| formula | symmetry | theory | formation energy [eV per atom] | observed |
|---|---|---|---|---|
| LiKS2O7 | #2 | r²SCAN | -1.80 | - |
| PuCuKTe3 | #63 | r2SCAN+rVV10 | -0.99 | - |
| MoCa3O6 | #12 | r²SCAN | -2.90 | - |
| PaDy3Tl3S8 | #166 | r2SCAN+rVV10 | -1.75 | - |
| AlBe4Pd | #216 | r²SCAN | -0.37 | - |
| PtLaSr2 | #129 | r²SCAN | -0.64 | - |
| Rb4CeU3Te8 | R-3m | r2SCAN+rVV10 | -1.35 | - |
| Gd3In | Pm-3m | r²SCAN | -0.38 | - |
| SrRu2B2 | I4/mmm | r²SCAN | -0.41 | - |
| Ta3NpRb2O12 | #166 | r²SCAN | -2.87 | - |
| Hf4AuSnN2 | P-6m2 | r²SCAN | -1.15 | - |
| Sn4Ag4Sr3 | #71 | r²SCAN | -0.46 | - |
| SnBi2Se | P21/m | r2SCAN+rVV10 | -0.15 | - |
| C16H8Br6IS12 | #2 | r2SCAN+rVV10 | 0.15 | - |
| Mn5Ta4Sc | #123 | r²SCAN | -0.05 | - |
| Co5V3 | #65 | r²SCAN | -0.05 | - |
| Bi2YF11 | #72 | r²SCAN | -2.80 | - |
| Pt2RhY | #123 | r²SCAN | -0.89 | - |
| TiNbAuGa | Pmmm | r²SCAN | -0.39 | - |
| NiZrHfP | #11 | r²SCAN | -1.04 | - |
| PuBi2K3S6 | #12 | r2SCAN+rVV10 | -1.30 | - |
| YScZn2 | P4/mmm | r²SCAN | -0.36 | - |
| RhGe | Pnma | r²SCAN | -0.56 | formation enthalpy -110 kJ/mol (by direct synthesis calorimetry) |
| TiRb3Cl4F2 | #139 | r2SCAN+U+rVV10 | -2.57 | - |
| SrNiCmO4 | #107 | r2SCAN+U | -2.58 | - |
| GaNa2CsF6 | #146 | r²SCAN | -2.97 | - |
| Ga4Pd2Sr3 | #12 | r²SCAN | -0.64 | - |
| C5H14Cl2N2O3Pt | #2 | r2SCAN+rVV10 | -0.38 | - |
| Ga2IrRhCa | #129 | r²SCAN | -0.72 | - |
| PaCrCoO6 | #2 | r2SCAN+U | -2.41 | - |
| Ru3La2Ge5 | #72 | r²SCAN | -0.68 | - |
| Ag3PdTi8 | #123 | r²SCAN | -0.14 | - |